DFT results

Ca2PdAu, (110) film, about 10 Å thick, with Sc for the outermost Ca by r²SCAN => DOS within ~0.2 eV of EF 0.780 states/eV per atom
Hf3Zn2In [P4/mmm] by PBEsol => DOS within ~0.2 eV of EF 0.737 states/eV per atom, Hill shear modulus 54.87 GPa, Hill-averaged Young's modulus 142.0 GPa, second-order elastic constant C11 165.9 GPa, second-order elastic constant C12 93.03 GPa, second-order elastic constant C13 87.32 GPa
GdPdIn [P6̄2m, #189] by PBEsol => DOS within ~0.2 eV of EF 0.735 states/eV per atom, spin polarization near EF -7.61 %, maximum spin magnetic moment on a single atom 7.010 μB
(001) NbW₆Mo₅ surface [Immm, #71], 13.4 Å thick film by HSE06 (remark: doubtful) => DOS within ~0.2 eV of EF 0.485 states/eV per atom
CeIrGe₃ [I4mm, #107] by HSE06 => DOS within ~0.2 eV of EF 0.221 states/eV per atom, spin polarization near EF -4.00 %, maximum spin magnetic moment on a single atom 0.984 μB; vs lab value: ordered moment 0.62 μB (for Ce, 1.5 K, powder neutron diffraction)
(112̄0) Mg₂Pd₃Sn₂ surface [R3m, #160], 9.0 Å thick film by optPBE-vdW => DOS within ~0.2 eV of EF 0.432 states/eV per atom
(112̄0) RhPd₂In₆ surface [P3̄m1, #164], 6.7 Å thick film by MGGAC (remark: doubtful) => DOS within ~0.2 eV of EF 0.494 states/eV per atom
(101̄1) AlB2-type TaB₂ surface, 4.1 Å thick film by HSE06 => DOS within ~0.2 eV of EF 0.189 states/eV per atom